[DFT-PBEsol] O₄RuTi (P-42₁m, no. 113): DOS within ~0.4 eV of EF = 0.493 states/eV per atom
[optB88-vdW] S₂Se₂TaW (P3m1, no. 156), neutral W-on-Ta antisite defect, cell size N_atoms = 24: DOS within ~0.4 eV of EF = 0.289 states/eV per atom
[optB88-vdW] 1T-platinum diselenide, 2D sheet, number of layers: 1: electron affinity (EA) = 4.5 eV
[rVV10] NbSe₄W (P-6m2, no. 187), neutral W-on-Se antisite defect (next to 3 Nb), 24-atom cell, chemical potentials of the pure elements: E_form = 4.2 eV
[PBE+D3(BJ)] HfSeTe (P3m1): lattice parameter a = 3.793 Å, c-axis length = 6.376 Å, theoretical density = 8.048 g/cm³, ⟨dNN⟩ = 2.732 Å, mean spacing of neighbouring layers = 6.376 Å
[SevenNet-0 (machine-learned potential)] CaMgO₈Rh₄ (F-43m, no. 216): VRH shear modulus G = 16.55 GPa, E_Hill = 47.94 GPa, maximum phonon frequency at Γ (simulation cell) = 584.1 1/cm, energy of mixing ΔE_mix (reference states: MgRh₂O₄ and CaRh₂O₄, both in space group Fd-3m) = 15.47 meV atom⁻¹
[GLLB-SC] zinc-blende Si₀.₅Ge₀.₅: calculated Eg = 1.0 eV [experiment: Si0.5Ge0.5 (alloy, amorphous): optical gap = 1.45 eV (film, hydrogenated a-Si,Ge:H, about 50 at.% Ge, glow discharge, Tauc plot)]
[DFT-PBE] Pb3S2Se (C2/m), (100) surface, 12.9 Å film: calculated Eg = 1.0 eV
[DFT-r2SCAN] SrPtGe3 (I4mm): DOS within ~0.2 eV of EF = 0.307 states/eV per atom
[DFT-PBEsol] MgO₁₀SnZn₈ (P-4, no. 81): volume = 12 Å^3/atom
[RPBE] CuInTe2 (I-42d), (110) surface, 8.7 Å film: IP = 4.7 eV
[DFT (LDA)] B2 W₀.₅Mo₀.₅: DOS within ~0.2 eV of EF = 0.503 states/eV per atom, average vF = 6.347 10⁵ m/s
[PBE+D3(BJ)] GaInSeTe (P-6m2, no. 187), Bi-on-Se substitution, 12.5% Bi doping (remark: doubtful: the moment doesn't fit the electron count, so bands are partly filled on this k-mesh): total spin magnetic moment of the cell = 0.771 μB, largest single-site spin moment (m_max) = 0.075 μB
[rev-vdW-DF2] alpha-germanium selenide, 2D sheet, 2L: electron affinity (EA) = 3.7 eV [experiment: GeSe (Pnma): electron affinity = 4.27 eV (ionisation energy less the band gap)]
[DFT-PBEsol] merenskyite (palladium ditelluride), (10-10)-oriented surface, slab thickness = 17.6 Å: vacuum work function = 4.8 eV
[rVV10] BiSbSe₂Te (R-3m, no. 166), 2D sheet, 3L: electron affinity (EA) = 4.9 eV